When Mg4SnSiO8 (P3m1) (+1% uniaxial strain parallel to [0001]) is calculated with LDA, the harmonic average of the effective mass of holes over crystal directions is 3.479 m_0, the energy relative to the unstrained structure is 0.954 meV atom⁻¹ and the uniaxial tensile stress (negative in compression) is 2.781 GPa.

As measured, Al0.5Ga1.5O3 (alloy, monoclinic beta, C2/m) has a band gap of 5.15 eV (film, XPS energy loss onset). We ran PBE+D3 on Ga3AlO6 (Cm) (+1.5% uniaxial strain along [001]) and found that its computed minimum direct energy gap is 2.445 eV.

Experimentally, Ir (Fm-3m) has a product of resistivity and mean free path of 3.8 10⁻¹⁶ Ω m² (film, 295 K, by Fuchs' model, Fuchs-Sondheimer fit of resistivity against thickness). When face-centered cubic iridium is calculated with GGA-PBE, the density of states within about 0.2 eV of the Fermi energy is 0.983 states/eV per atom, the average Fermi velocity is 7.411 10⁵ m/s, the unscreened plasma energy averaged over polarisation directions is 10.37 eV and the directionally averaged resistivity–mean free path product is 3.754 10⁻¹⁶ Ω m².

When Ge2N2O (Cmc21) (-1.5% uniaxial strain along [001], other dimensions held) is calculated with vdW-DF-C09, the harmonic average of the effective mass of holes over crystal directions is 1.642 m_0, the energy relative to the unstrained structure is 2.026 meV atom⁻¹ and the uniaxial tensile stress (negative in compression) is -3.242 GPa.

We ran revPBE on Fe2PtNiB2 (Fmm2) and found that its net magnetic moment μ is 0.76 μB per atom.

When the sodium zinc arsenide NaZnAs (P4/nmm) (biaxial ε∥ = +1.5%, (001) plane) is calculated with SevenNet-l3i5 (machine-learned potential), the V/N is 21.2 Å³ per atom.

When ordered In0.2Ga0.8P (I-4) is calculated with GGA-PBEsol, the mass density is 4.328 g/cm3, the average nearest-neighbor distance is 2.374 Å, the lattice parameter along the a axis is 8.727 Å, the unit-cell parameter c is 5.527 Å and the mean bond length between the P site and its 4 nearest neighbours is 2.393 Å.

When Li3Cd (Fm-3m) is calculated with PW91, the elastic constant C44 is 20.05 GPa and the Hill-averaged Poisson ratio is 0.335.